{"compound": "BaWSe4", "space_group": "I41/a", "method": "evGW0@PBEsol", "calculated VBM–CBM gap [eV]": 2.21}
{"compound": "SrYAl2Ga2", "space_group": "Imm2", "method": "SevenNet-l3i5 (machine-learned potential)", "Hill-averaged shear modulus GH [GPa]": 22.21, "Young's modulus E in the Hill approximation [GPa]": 59.61, "highest zone-center phonon frequency of the computed cell [cm^-1]": 278.3, "mixing energy relative to SrYAl₄ and SrYGa₄ in the F4̄3m structure [meV atom⁻¹]": -16.22, "Poisson's ratio (Voigt–Reuss–Hill average)": 0.342, "speed of sound (longitudinal, polycrystalline) [km/s]": 4.415}
{"compound": "Sr₂Fe₂OSe₂F₂", "space_group": "I4/mmm", "system": "at 12 GPa", "method": "r²SCAN", "remark": "without LO-TO splitting", "ω_max(Γ) [cm^-1]": 537}
{"compound": "ZrMnCo3Cu", "space_group": "R3m", "method": "PBEsol+DMFT", "maximum dynamically screened moment of a d shell in the paramagnetic state [Bohr magnetons]": 2.585, "largest instantaneous d-shell magnetic moment [Bohr magnetons]": 3.006}
{"compound": "Mo₂SiP", "space_group": "Pmn2₁", "method": "DFT-LDA", "remark": "doubtful: it includes the strain energy of another functional's geometry", "enthalpy of formation [eV per atom]": -0.50}
{"compound": "HgZnSeTe", "space_group": "I2₁2₁2₁", "system": "at 8 GPa", "method": "GGA-PBEsol", "remark": "without LO-TO splitting", "ω_max(Γ) [cm^-1]": 266}
{"compound": "zircon-type LuVO₄", "system": "-1% uniaxial deformation along [110]", "method": "GGA-PBEsol", "E_strained − E_unstrained [meV atom⁻¹]": 0.304, "stress along the uniaxial loading direction (positive for tension) [GPa]": -0.766}
{"compound": "ottemannite (Sn₂S₃)", "space_group": "Pnma", "system": "+1.5% uniaxial deformation along [010]", "method": "GGA-PBEsol", "calculated VBM–CBM gap [eV]": 0.34, "experiment": "unstrained Sn2S3 (Pnma): band gap 1.14 eV (powder, optical measurement)"}
{"compound": "CdSnGe₂O₆", "space_group": "R3", "system": "in the unit cell of MgSnGe₂O₆", "method": "r2SCAN+rVV10", "min. optical phonon freq. at Γ (imag. as negative) [cm^-1]": 84.34}
{"compound": "CsAcTeSe", "space_group": "R3m", "system": "+1% uniaxial strain along [11-20]", "method": "r²SCAN", "static dielectric constant": 11.0}
{"compound": "LiTiRhSi", "space_group": "F4̄3m", "method": "PET-OMAD-S+D3(BJ) (machine-learned potential)", "speed of sound (longitudinal, polycrystalline) [km/s]": 6.679, "aggregate shear-wave velocity VS [km/s]": 3.614, "Debye temperature from elastic constants [K]": 517.9}
{"compound": "CaMgC₃", "space_group": "Pmn2₁", "method": "DFT-LDA", "remark": "doubtful: the cell isn't fully relaxed", "enthalpy of formation [eV per atom]": 0.16}
{"compound": "BaPdInAl", "space_group": "R3m", "method": "GGA-PBEsol", "mean atomic volume [Å^3/atom]": 26.3}
{"compound": "Ta₄ZnC₂P", "space_group": "P6̄m2", "method": "r²SCAN", "electrical resistivity at 300 K [μΩ-cm]": 33.0}
{"compound": "Zn₂AlGa₃O₈", "space_group": "R3̄m", "method": "DFT-LDA", "enthalpy of formation [eV per atom]": -2.33}
{"compound": "NaBiOTe", "space_group": "P4/nmm", "method": "r²SCAN", "remark": "without LO-TO splitting", "ω_max(Γ) [cm^-1]": 398}
{"compound": "HfZrSnS6", "space_group": "Cm", "system": "-1% biaxial strain in the (001) plane", "method": "r2SCAN+D3(BJ)", "unit-cell edge length a [Å]": 18.92, "b-axis lattice constant [Å]": 3.610, "unit cell dimension c [Å]": 5.943, "volumetric mass density [g/cc]": 4.753, "average nearest-neighbour interatomic distance [Å]": 2.521, "min. Zr–1NN distance [Å]": 2.519}
{"compound": "In₂ZnGeN₄", "space_group": "I4̄", "method": "AM05", "mean atomic volume [Å^3/atom]": 13.4}
{"compound": "In₄N₂PAs", "space_group": "I4̄", "system": "+3% (001) biaxial strain", "method": "HSEsol", "mean atomic volume [Å^3/atom]": 20.2}
{"compound": "Zr₂MgIn", "space_group": "I4/mmm", "method": "GGA-PBEsol", "enthalpy of formation [eV per atom]": -0.21}
{"compound": "Lu₂TaNbSe₈", "space_group": "P2", "method": "DFT-LDA", "remark": "doubtful: the gap is so narrow that the bands may be inverted", "electron effective mass [m0]": 1.02}
{"compound": "AgBiSe", "space_group": "Pnma", "method": "HSE", "calculated smallest direct gap [eV]": 0.212}
{"compound": "SnSbAsO6", "space_group": "P312", "method": "r²SCAN", "mean atomic volume [Å^3/atom]": 13.4}
{"compound": "TaMnIrAl", "space_group": "F4̄3m", "method": "optPBE-vdW", "mean atomic volume [Å^3/atom]": 14.4}
{"compound": "SnB2TiSe6", "space_group": "R-3", "method": "HSE", "mean atomic volume [Å^3/atom]": 23.5}
{"compound": "Ca₂Co₂O₅", "space_group": "Ima2", "method": "v2-sregTM", "remark": "not the ground state", "density of states N(E) averaged over approximately EF ± 0.4 eV [states/eV per atom]": 0.251, "spin polarization around the Fermi energy [%]": -14.47, "maximum site-projected spin moment [Bohr magnetons]": 2.833}
{"compound": "InAl₂As₂Sb", "space_group": "Imm2", "method": "HSE", "unit-cell edge length a [Å]": 4.209, "b-axis lattice constant [Å]": 4.236, "unit cell dimension c [Å]": 17.93, "volumetric mass density [g/cc]": 4.574, "average nearest-neighbour interatomic distance [Å]": 2.545, "mean bond length at the As site for 4-fold coordination [Å]": 2.536}
{"compound": "YLaRu₂Sn₂", "space_group": "P4mm", "system": "in the unit cell of CaLaRu₂Sn₂", "method": "GGA-PBEsol", "electrical resistivity at 300 K [μΩ-cm]": 63.9}
{"compound": "In₂Al₂P₃As", "space_group": "R3m", "system": "+1% uniaxial deformation along [0001]", "method": "mBEEF", "E_strained − E_unstrained [meV atom⁻¹]": 0.853, "stress along the uniaxial loading direction (positive for tension) [GPa]": 1.424}
{"compound": "Pb₂AlTaO₆", "space_group": "Fm3̄m", "system": "at 1.5 GPa", "method": "HSE", "calculated VBM–CBM gap [eV]": 3.77}
{"compound": "ScNbO4", "space_group": "C2/m", "method": "DD-RSH-CAM", "calculated smallest direct gap [eV]": 6.854, "experiment": "ScNbO4 (monoclinic wolframite-type, P2/c): band gap 4.8 eV (powder, UV-vis diffuse reflectance)"}
{"compound": "V₅Mo", "space_group": "P3̄m1", "method": "PET-OMAD-S (machine-learned potential)", "mean atomic volume [Å^3/atom]": 13.3}